DFT results

r2SCAN gives W3Sn (Pm-3n) a reflectance at 589 nm of 55.02 %, a refractive index at 589 nm of 4.607, a refractive index at 193 nm of 1.777 and an extinction coefficient at 193 nm of 2.431.
PBEsol gives cubic Hf2FeIr (Fm-3m) a magnetic moment of 0.24 μB/atom.
HSE06 gives tetragonal BaCu3Si (P4/nmm) a volume of 19.6 Å³/atom.
r2SCAN predicts that orthorhombic hafnium(IV) oxide (Pmn21) (remark: doubtful) has an electron effective mass of 1.12 m_e.
r2SCAN gives orthorhombic TiRu3Al2 (Cmmm) a volume of 13.7 Å³/atom.
LAK gives β-cristobalite silicon(IV) oxide (I-42d) an electron effective mass of 0.56 m_e. Experimentally, SiO2 (amorphous) has an electron mass of 0.5 m_e (film, tunnelling effective mass, thermally grown thin oxide, Fowler-Nordheim tunnelling).
PBEsol gives orthorhombic BaCuGe2 (Cmcm) a calculated band gap of 0.00 eV.
HSE06 gives hexagonal neodymium sesquioxide a largest spin moment on one atom of 2.826 μB. When it is measured, the ordered moment is 1.87 μB (trigonal A-type, ceramic, for Nd, 0.28 K, neutron powder diffraction).
HSE06 gives orthorhombic CuBSeS (I212121) (superlattice with 1/1 periodicity) a median energy of the optical transitions of 6.773 eV.
LAK predicts that Zr2HfGeO8 (I-4) (1 + 1 superlattice) has a calculated band gap of 4.77 eV.
LDA gives hexagonal ordered Ba0.5Sr0.5NiS3 (P-6m2) (superlattice with 1/1 periodicity) (remark: doubtful: it includes the strain energy of another functional's geometry) a formation energy of -1.03 eV/atom.
SevenNet-0 (machine-learned potential) gives Zr4SeS (C2/m) a formation energy of -0.96 eV/atom.
BEEF-vdW gives tetragonal Ti4CN (I-4m2) (superlattice with 1/1 periodicity) a volume of 13.1 Å³/atom.
r2SCAN+SOC gives monoclinic ordered AgZn0.5Cd0.5In0.5Ga0.5 (Pm) (superlattice with 1/1 periodicity) (remark: doubtful: it includes the strain energy of another functional's geometry) a formation energy of 0.05 eV/atom.
rVV10 gives a two-dimensional crystal of cobalt monoselenide (bilayer, 0° twist, Se atop Se) a work function of 4.55 eV.
r2SCAN predicts that SrCaAg2AsP (P3m1) (1 + 1 superlattice) has a bulk modulus of 61 GPa.
HSE06 predicts that AgPN2 (I-42d) has a hole mass (harmonic mean over directions) of 1.147 m_e.
PBEsol predicts that Cu (P6/mmm) has a volume of 11.6 Å³/atom. In the lab, Cu (Fm-3m) shows a volume of 11.81 Å³/atom (diffraction).
r2SCAN gives trigonal Mg2Y3Zn (P-3m1) a volume of 25.8 Å³/atom.
PET-MAD-S 1.6 (machine-learned potential) predicts that monoclinic Nb2W2C3 (C2/m) has an elastic Debye temperature of 473.1 K.
HSE06 gives Nb4C3 (R-3m) a formation energy of -0.73 eV/atom.
LDA gives rhombohedral TaSeS (R-3m) (superlattice with 2/2 periodicity) a density of states within about 0.4 eV of the Fermi level of 0.498 states/eV per atom.
HSE06 gives tetragonal ZrNi2Si2 (I4/mmm) (remark: doubtful: it includes the strain energy of another functional's geometry) a formation energy of -0.88 eV/atom.
LDA gives Ta5Mn (Cmmm) a density of states within about 0.4 eV of the Fermi level of 1.011 states/eV per atom.
PBEsol gives tetragonal ordered Hf0.5Zr0.5NiSi2 (P4mm) a formation energy of -0.73 eV/atom.
PBEsol+DMFT gives orthorhombic MnPd2Si (Cmcm) a largest lasting moment of a d shell in the paramagnet of 3.747 μB and a largest instantaneous moment of a d shell of 3.850 μB.
PBEsol gives Mn4Fe2AlGa (Pmmm) (2 + 2 superlattice) a density of 7.679 g/cm³, a mean distance to the nearest neighbour of 2.475 Å, a lattice constant a of 3.110 Å, a lattice constant b of 3.858 Å, a lattice constant c of 15.43 Å and a mean distance from Ga to its 12 nearest neighbours of 2.561 Å.
LDA predicts that trigonal ordered Al0.5Ga0.5N (P3m1) (superlattice with 1/1 periodicity) has a volume of 10.9 Å³/atom.
PBEsol predicts that trigonal NbMo2 (P-3m1) has a volume of 16.0 Å³/atom.
PET-OMat-S (machine-learned potential) predicts that In4SbAs2P (Cm) (1 + 1 superlattice) has a volume of 30.5 Å³/atom.
r2SCAN gives cubic PtMg3 (Pm-3m) (remark: doubtful: two programs disagree under PBEsol) a refractive index at 193 nm of 0.729.
PET-OMat-S (machine-learned potential) gives tetragonal LaPdGe2Si (I4mm) a shear modulus (Hill average) of 42.59 GPa, a Young's modulus (Hill average) of 110.9 GPa, an elastic constant C11 of 145.6 GPa, an elastic constant C12 of 62.18 GPa, an elastic constant C13 of 71.48 GPa and an elastic constant C33 of 138.2 GPa.